1. Zn3SSe2 [#36]: GGA-PBEsol me* 0.12 mₑ
2. ScCd3Ag4 [#229]: GGA-PBE lattice parameter a 6.800 Å, mass density 8.594 g cm⁻³, avg. NN distance rNN 2.945 Å
3. VTaCSi [R3m], -1% uniaxial strain along [0001]: GGA-PBE computed band-gap energy 0.00 eV
4. SnHfSi2O8 [#5]: SevenNet-0 (machine-learned potential) lowest zone-center optical phonon frequency (negative if imaginary) 24.31 cm-1
5. tantalum(V) nitride (Ta3N5) [#63]: CHGNet 0.3.0+D3(BJ) (machine-learned potential) volume 12.8 A^3/atom [expt.: volume 12.73 Å³/atom (diffraction)]
6. yttrium dialuminide (YAl2) [#227]: WC D(E) averaged from about 0.2 eV below to about 0.2 eV above EF 0.642 states/eV per atom
7. InGaN2 [#187]: MACE-MPA-0 (machine-learned potential) volume 13.6 A^3/atom
8. KAuBrI [#160], at 1.5 GPa: GGA-PBEsol hole effective mass (harmonic mean over directions) 0.547 mₑ